Computed values

[sX-LDA] ZrSi2C3 (space group Imm2), uniaxially strained by +3% along [010], zero transverse strain: computed lowest direct bandgap = 0.799 eV
[SCAN+rVV10] CaY2F8 (space group C2/m) (remark: doubtful: it relaxed to a cell whose proportions differ from the given one's by over 8%): computed lowest direct bandgap = 7.763 eV
[r2SCAN0] K2SnH6 (space group Fm-3m): computed lowest direct bandgap = 3.625 eV
[DFT-PBEsol] Ba3Hf2O7 (space group I4/mmm), under biaxial strain of -1.5% in the (100) plane: computed lowest direct bandgap = 3.519 eV
[DD-RSH-CAM] Pb2TeBr2 (space group R-3m), same cell size and shape as Pb2TeI2: computed lowest direct bandgap = 2.684 eV
[DFT-r2SCAN] alpha-tin(II) sulfide (space group Pnma), under biaxial strain of -1.5% in the (001) plane: computed lowest direct bandgap = 1.402 eV [expt.: unstrained SnS (alpha-SnS, orthorhombic Pnma): smallest direct gap = 1.3 eV (single crystal, 300 K, spectroscopic ellipsometry)]
[DFT-HSE06] CaCd2ZnTe4 (space group I-4): computed lowest direct bandgap = 2.069 eV
[DFT (LDA)] Al3B2As5 (space group Imm2): computed lowest direct bandgap = 0.536 eV
[DFT (LDA)] Cs2SnSe3 (space group Cmcm): computed lowest direct bandgap = 0.570 eV
[TPSSh] scheelite lutetium vanadate, under biaxial strain of +2.4% in the (110) plane: computed lowest direct bandgap = 3.463 eV [expt.: unstrained LuVO4 (I41/amd): band gap = 3.79 eV (normal-incidence reflectance maximum)]
[EV93] lithium gallium sulfide (space group I-42d), same cell size and shape as LiInS2: computed lowest direct bandgap = 3.034 eV [expt.: unstrained LiGaS2 (orthorhombic Pna21): band gap = 4.15 eV (single crystal, optical absorption)]
[GW (G0W0 from r2SCAN)] CuAgGa2S2Se2 (space group P1), same cell size and shape as CuAgIn2S2Se2: computed lowest direct bandgap = 0.747 eV
[DFT-HSE06] ordered AlP0.5As0.5 (space group Pmc2_1): computed lowest direct bandgap = 2.504 eV
[DFT-HSE06] PbH4O2BrCl (space group Cm): computed lowest direct bandgap = 4.961 eV, directionally averaged hole effective mass (harmonic mean) = 1.668 m₀
[revPBE0+SOC] wolframite-type scandium orthotantalate, +1% [100] uniaxial strain: computed lowest direct bandgap = 6.615 eV
[DFT-PBEsol] InGa2AlAs4 (space group Pmm2): computed lowest direct bandgap = 0.426 eV
[DFT-HSE06] R-niobia (space group C2/m): computed lowest direct bandgap = 4.431 eV [expt.: Nb2O5 (orthorhombic, Pbam): band gap = 3.5 eV]
[DFT-HSE06] ordered Ga0.5In0.5S (space group R3m): computed lowest direct bandgap = 1.814 eV
[DFT-PBEsol] Sr2CdI6 (space group C2/m): computed lowest direct bandgap = 2.189 eV
[DFT-r2SCAN] Ga2SeTe2 (space group Cc): computed lowest direct bandgap = 1.560 eV [expt.: Ga2SeTe2 (defect zincblende with ordered vacancy planes, F-43m): band gap = 1.22 eV (optical transmission and reflectance)]
[DD-r2SCANH] NaLiZnSnSe4 (space group Pc): computed lowest direct bandgap = 3.072 eV
[DFT-HSE06] Ca2SrO3 (space group P-3m1): computed lowest direct bandgap = 5.311 eV
[GW (G0W0 from PBEsol)] ordered Cd0.75Zn0.25Te (space group P-4m2): computed lowest direct bandgap = 1.416 eV
[WC] Mg3PI3 (space group Pm): computed lowest direct bandgap = 2.346 eV